Simulation summary

crystal & system & theory & volume [Å³/atom] & expt. \\
\hline
AlN (aluminum nitride) & -0.8% biaxial strain in the (10-10) plane & PET-MAD-S 1.6+D3(BJ) (machine-learned potential) & 10.2 & unstrained AlN (P63mc): volume 10.43 Å³/atom (diffraction) \\